compound	space group	system	functional	remark	result	measured
SnNb8Zr8Sb7	P4mm	-	r²SCAN	-	D_calc 7.98 g cm⁻³; decomposition energy ΔEd (compound minus competing phases) 1 meV atom⁻¹; atomization energy per atom 5.53 eV atom⁻¹; total density of states (TDOS) at EF 0.54 per eV per atom	-
Hf32O15N32	P1	-	r²SCAN	-	formation energy per atom -2.41 eV atom⁻¹	-
TaMnAl5Si	P4/mmm	-	r²SCAN	-	magnetic moment per atom 0.27 μB/atom	-
Co2FeMn	P4/nmm	-	r²SCAN	-	D_calc 8.06 g cm⁻³; decomposition energy ΔEd (compound minus competing phases) 39 meV atom⁻¹; atomization energy per atom 4.52 eV atom⁻¹; total density of states (TDOS) at EF 0.33 per eV per atom	-
MgCaAsI	P-3m1	-	r²SCAN+rVV10	-	modulus of rigidity 17 GPa; Young modulus 41 GPa	-
SrHfB2O6	R-3	-	HSE	-	theoretical Eg 7.09 eV	-
Sc3Zr3In2	R-3m	-	r²SCAN	the magnetic order is undecided	site magnetic moment (max.) 0.39 μB; μ0M 0.00 T; magnitude of the spin polarisation P at the Fermi energy 0.00 %; FM stabilisation energy against the most favourable competing order -3 meV per magnetic atom	-
Ta4Cd3HgO14(0001) slab	R-3m	-	r²SCAN	-	specific surface energy 1.31 J m⁻²	-
NiN2O6	P-1	-	r²SCAN+U+rVV10	-	mean atomic volume 11.1 Å³/atom	NiN2O6 (Pa-3): volume 10.85 Å³/atom (diffraction)
Ag2Ca5Sb	I4/mcm	-	r²SCAN+rVV10	-	theoretical Eg 0.00 eV	-
B6N5	P21/c	-	r²SCAN	-	magnetic moment per atom 0.01 μB/atom	-
Li3RhH(C6H3O3N)(C6H4O3N)3·4H2O	P1	-	r²SCAN+D4	-	D_calc 1.85 g cm⁻³	-
Sr2ZrTi2O8	P1	-	r²SCAN	-	formation energy per atom -3.49 eV atom⁻¹	-
Zn3MgS4	P-43m	P dopant on a S site (P(S))	the study of a defect (r²SCAN+rVV10, against HSE06's band edges)	-	defect formation enthalpy at mid-gap EF under the growth conditions most favourable to the defect 1.02 eV	-
NiSr2SbO6	I4/m	-	r²SCAN	-	D_calc 6.21 g cm⁻³; decomposition energy ΔEd (compound minus competing phases) 38 meV atom⁻¹; atomization energy per atom 4.94 eV atom⁻¹	-
HgCu2O4	I41/a	-	r²SCAN	-	ε∞ (r2SCAN) 11.13	-